Compound  Space group  Functional  Volume [Å³/atom]  lab value
Ta₅Al₃C  No. 193  DFT (PBE)  15.6  -
SbCNCl₆  No. 79  optB86b-vdW  34.1  -
WSbO₅F  No. 74  r2SCAN meta-GGA  17.3  -
ordered NaBr₀.₂₅Cl₀.₇₅  No. 221  r2SCAN0  23.0  -
Cs2AgAuCl6  P4/mbm  r2SCAN+rVV10  32.8  Cs2AgAuCl6 (Fm-3m): volume 28.53 Å³/atom (diffraction)
Fe₄Al₃CrO₁₂  No. 146  r2SCAN+U  9.5  -
CsFeO₂  No. 29  r2SCAN+U  18.6  -
Rb₃K₅Be₈O₁₂  No. 6  r2SCAN+rVV10  14.1  -
KHgP  No. 194  r2SCAN meta-GGA  27.7  -
La₅CoSi₂  No. 69  r2SCAN meta-GGA  27.7  -
BiN  P4/nmm  r2SCAN+rVV10  19.4  -
Mn₂SnO₆  No. 136  DFT (PBE)  10.4  -
TaNiB  No. 62  DFT (PBE)  11.1  -
In2Te3  Cc  HSE06 hybrid DFT  37.3  In2Te3 (F-43m): volume 35.18 Å³/atom (diffraction)
Sr₂NbMoO₆  No. 87  r2SCAN+U  13.1  -
Gd(OH)₃·H₂O  No. 31  r2SCAN+rVV10  8.0  -